PBE+D3(BJ) run on Cd3S2Se (space group P-3m1) finished: atomic volume = 20.9 Å³/atom
LDA run on cadmium chloride (space group R3̄m) finished: atomic volume = 23.0 Å³/atom; vs observed: volume 24.94 Å³/atom (diffraction)
GFN1-xTB (tight binding) run on germanium finished: atomic volume = 24.4 Å³/atom; vs observed: volume 22.64 Å³/atom (298 K, diffraction)
PW91 run on carbon dioxide (space group P6₂22) finished: atomic volume = 8.3 Å³/atom; vs observed: CO2 (Pa-3): volume 14.82 Å³/atom (150 K, diffraction)
MACE-MPA-0 (machine-learned potential) run on tetragonal SrZrO3 (space group I4/mcm), -2% uniaxial strain along [110] finished: atomic volume = 14.2 Å³/atom; vs observed: unstrained SrZrO3 (Pnma): volume 13.79 Å³/atom (diffraction)
PBE run on CdPbO₂ (space group P4mm), at 3 GPa finished: atomic volume = 17.2 Å³/atom
PET-OMAD-S (machine-learned potential) run on ordered Si₀.₅Ge₀.₅ (space group I4̄m2), -2.4% biaxial strain in the (001) plane finished: atomic volume = 20.7 Å³/atom
PBEsol run on Nb₂TiVSi₄ (space group Pmm2), +1.2% uniaxial strain along [100] finished: atomic volume = 14.7 Å³/atom
EAM (force field) run on TiTaAl₆ (space group Cmmm), -1% biaxial strain in the (001) plane (remark: doubtful: it relaxed to a cell whose proportions differ from the given one's by over 8%) finished: atomic volume = 16.6 Å³/atom
rev-vdW-DF2 run on platinum, -1% biaxial strain in the (001) plane finished: atomic volume = 15.4 Å³/atom; vs observed: unstrained Pt (Fm-3m): volume 15.09 Å³/atom (diffraction)
PET-OMat-S (machine-learned potential) run on α-tungsten diphosphide finished: atomic volume = 14.9 Å³/atom; vs observed: volume 14.60 Å³/atom (diffraction)
PBE+D3(BJ) run on NbWSe₃Te (space group P3m1) finished: atomic volume = 21.5 Å³/atom
CHGNet 0.3.0 (machine-learned potential) run on LiTi₈O₁₃ (space group R3̄), at 4 GPa finished: atomic volume = 10.7 Å³/atom
PBE+D3(BJ) run on magnesium germanium nitride (space group P3m1) finished: atomic volume = 12.0 Å³/atom
PBEsol run on AuAlPt₂F₁₂ (space group P1̄) finished: atomic volume = 13.3 Å³/atom
PBEsol run on ZrSnS₂Se₂ (space group C2), -1.5% uniaxial strain along [010] (remark: doubtful: it relaxed to a cell whose proportions differ from the given one's by over 8%) finished: atomic volume = 29.4 Å³/atom